Computed values

GGA-PBEsol predicts that K3O8Ta (I-42m, tetragonal) (-1.5% biaxial strain in the (001) plane) has a strain energy E_s of 2.237 meV per atom and an average in-plane stress (tensile positive) of -1.644 GPa.

WC gives Co2Al13Cd (Amm2) (+0.5% biaxial strain in the (001) plane) an atomic volume of 16.1 A^3/atom.

r²SCAN gives LaO4Ta (Cmmm, orthorhombic) an electron band mass of 0.81 m₀.

GGA-PBEsol predicts that Hf2O6Ti (I4/mmm, tetragonal) (at 4 GPa) has an atomic volume of 10.0 A^3/atom.

PBE+D3(BJ) predicts that B7InN7P (Imm2, orthorhombic) has an atomic volume of 10.9 A^3/atom.

LDA gives Ag2BrCu2P (P4mm, tetragonal) a ΔH_f of -0.01 eV/atom.

MS2 gives LuN (Fm-3m) an electronic density of states near the Fermi level (within about 0.2 eV) of 0.028 states/eV per atom.

LDA gives C12Na (P6/mmm, hexagonal) an atomic volume of 9.2 A^3/atom.

GGA-PBEsol predicts that AlLaLi2O4 (C2/m, monoclinic) (at 10 GPa) has an electron band mass of 0.95 m₀.

RPBE predicts that ordered W0.4Mo0.6 (Fmmm, orthorhombic) has an electronic density of states near the Fermi level (within about 0.2 eV) of 0.539 states/eV per atom.

In experiments on GaSe (P-6m2), the band gap is 1.99 eV (band-edge photoluminescence peak). HSE06@PBE gives GaSe (P-6m2) a calculated E_g of 1.52 eV.

HSE06@PBE predicts that ordered HfGe0.5Si0.5O4 (I-4, tetragonal) (+1.5% biaxial strain in the (110) plane) has a calculated E_g of 6.22 eV.